KYbMo2O8 (Pbcn): theory against experiment

### Volume
| source | value | notes |
|---|---|---|
| r2SCAN | 15.2 Å³/atom | calculated |
| lab | 15.13 Å³/atom | 273 K, diffraction |